Calculated properties

formula  space group  case  measured  method  remark  result
monoclinic CoSb2  -  -  a = 6.508, b = 6.388, c = 6.543 Å (powder, on the paper's own axes), density = 8.37 g/cm³ (arsenopyrite, 298 K)  DFT (PBE)  -  a-axis length 6.531 Å; lattice constant b 6.411 Å; c 6.567 Å; density 8.204 g/cc; ⟨d_NN⟩ 2.538 Å; lattice parameter β (conventional cell) 117.1 degrees
tetragonal AgCuIn4  I422  Li substitutional on Ag, 1 in 4  -  DFT (PBE)  -  substitution energy E_sub -0.48 eV
rhombohedral N2SiZn  R-3m  -  -  DFT-LDA  doubtful: it includes the strain energy of another functional's geometry  formation energy per atom -0.92 eV/atom
rock-salt HfC  Fm-3m  (001) surface, 20.7 Å film  HfC (Fm-3m): work function = 4.63 eV  DFT-LDA  -  workfunction 4.41 eV
monoclinic C7Ge3Si2  Cm  -  -  DFT (PBEsol)  -  V/N 11.5 Å³/atom
cubic AgCu3I4  P-43m  -  -  DFT (PBE)  -  V/N 30.4 Å³/atom
O2Ti (anatase)  -  -  band gap = 3.2 eV (anatase, bulk value)  PBE+U  -  calculated band gap E_g 2.48 eV
tetragonal N8Si5Zr  I-4  neutral N monovacancy (next to 3 Si), 28-atom cell  -  DFT (PBE)  -  mean outward NN displacement Δr around the defect 0.009 Å; maximum host-atom displacement 0.185 Å